First-principles data

We ran DFT (PBE) on α-quartz SiO2 and found that its lattice constant a is 5.029 Å, its c-axis lattice parameter is 5.518 Å, its density is 2.476 g/cm^3 and its mean nearest-neighbour distance is 1.625 Å. As measured, it has a = 4.913 Å (low quartz (α-quartz)) and a density of 2.65 g/cm³ (β-quartz (low-temperature form, trigonal), 293 K).
We ran r2SCAN+rVV10 on InTe [P6_3/mmc, #194] (+1.5% strain applied along the [11-20] axis) and found that its strain energy per atom is 1.197 meV atom⁻¹ and its σ_uniaxial (tensile > 0) is 0.703 GPa.
We ran PET-OMat-S (machine-learned potential) on WMo2 [P-3m1] (+1.5% uniaxial strain along [0001]) and found that its strain energy per atom is 3.067 meV atom⁻¹ and its σ_uniaxial (tensile > 0) is 4.028 GPa.
We ran HSE06 hybrid DFT on Pb2SSe [P4/mmm, #123] (+2.4% (110) biaxial strain) and found that its calculated Eg (direct) is 0.638 eV. Measurements on unstrained PbS0.5Se0.5 (alloy, Fm-3m) find a band gap of 0.33 eV (300 K).
When SnSi2O6 [C222, #21] is calculated with PET-OMat-S (machine-learned potential), the cell volume per atom is 16.5 Å3/atom.
When GeSb2Se4 [R-3m] (-0.75% biaxial strain in the (0001) plane) is calculated with DFT (PBEsol) (remark: doubtful), the density of states within about 0.2 eV of the Fermi energy is 0.361 states/eV per atom.
We ran DFT (PBEsol) on Sr2HfPbO6 [P4/mmm] (remark: doubtful) and found that its directionally averaged hole effective mass (harmonic mean) is 0.562 m_e.
We ran DFT (PBE) on GeC3Si6 [Cm, #8] and found that its calculated E_gap is 0.00 eV.